Calculated properties

Ba2PbTiO6 [Fm-3m] by DFT-r2SCAN -> theoretical bandgap 1.8 eV
orthorhombic Ba4La2Fe6O13 [Fmmm, no. 69] by PBE+U -> E_f -2.4 eV per atom
trigonal YCu2GaO4 [P-3m1, no. 164] by DFT-PBEsol (remark: without LO-TO splitting) -> ω_max(Γ) 733 1/cm
trigonal ordered W0.5Mo0.5N [P3m1, no. 156], +1.5% equibiaxial strain in (10-10) by DFT-PBE -> strain energy per atom 7.248 meV/atom, avg. in-plane stress (+ = tension) 6.823 GPa
trigonal TiMoN2 [P-3m1, no. 164], +1% equibiaxial strain in (0001) by DFT-PBE -> theoretical bandgap 0.0 eV
orthorhombic Mn2NiAgAl4 [Pmmm, no. 47] by PET-OMat-S (machine-learned potential) -> incompressibility 127 GPa
InGaN2 [P3m1] by DFT-HSE06 -> theoretical bandgap 1.3 eV; vs experiment: In0.5Ga0.5N (alloy, wurtzite, P63mc): band gap 1.75 eV (film, 295 K, optical absorption)
cubic ScAuAl [F-43m, no. 216] by DFT-PBE -> mean atomic volume 21 Å³/atom